DFT results

| Crystal | Space group | System | Theory | Néel temperature from linear-response theory [K] | lab value |
|---|---|---|---|---|---|
| AsCuFeO5 | C2/c | transition: Néel | r²SCAN linear response, Monte Carlo | 263 | - |
| Co2PtS3 | P-4m2 | transition: Néel | PBE+U linear response, Monte Carlo | 190 | - |
| Br3PdTl | Cmcm | transition: Néel | r²SCAN linear response, Monte Carlo | 292 | - |
| NiMnSe2 | Pmma | - | r²SCAN linear response, Monte Carlo | 574 | - |
| SrFe2O3Cl2 | Immm | - | r²SCAN linear response, Monte Carlo | 490 | - |
| Ni4FeO5 | C2/m | - | r²SCAN linear response, Monte Carlo | 441 | - |
| AgF3Pd | Pm-3m | - | r²SCAN linear response, Monte Carlo | 847 | - |
| K2RuSbO6 | R-3 | transition: Néel | r²SCAN linear response, Monte Carlo | 408 | - |
| infinite-layer FeO2Sr | P4/mmm | - | r²SCAN linear response, Monte Carlo | 431 | Néel temperature 473 K (by neutron diffraction and Mössbauer spectroscopy, on a powder) |
| RbCoO2 | I-42d | transition: Néel | r²SCAN linear response, Monte Carlo | 783 | - |
| AgCFKO3 | Ima2 | - | r²SCAN linear response, Monte Carlo | 89 | - |
| NaOsO3 | R-3c | - | r²SCAN linear response, Monte Carlo | 738 | NaOsO3 (orthorhombic perovskite, Pnma): Néel temperature 410 K |
| Cs2HgPdF6 | Fm-3m | transition: Néel | r²SCAN linear response, Monte Carlo | 57 | - |
| Cr5F13 | C2/m | transition: Néel | r²SCAN+U linear response, Monte Carlo | 91 | - |
| perovskite NdCuO3 | Pnma | - | r²SCAN linear response, Monte Carlo | 732 | - |
| FeLaN2 | P3121 | - | r²SCAN linear response, Monte Carlo | 1623 | - |